Calculated properties

formula; space group; theory; result; observed
Li3CoNi3Al7; R-3; r²SCAN; volume 12 Å³ per atom; -
bismuth telluride chloride; No. 11; HSE; calculated least direct gap 1.75 eV; BiTeCl (polar hexagonal layered, P63mc): band gap = 0.7 eV (optical spectroscopy)
SnBi2Se4; No. 12; r2SCAN+rVV10; "density 6.83 g/cm³; energy above competing phases 19 meV/atom; cohesive energy 3.20 eV/atom"; -
Tl4KSe2I; No. 140; r2SCAN+rVV10; volume 32 Å³ per atom; -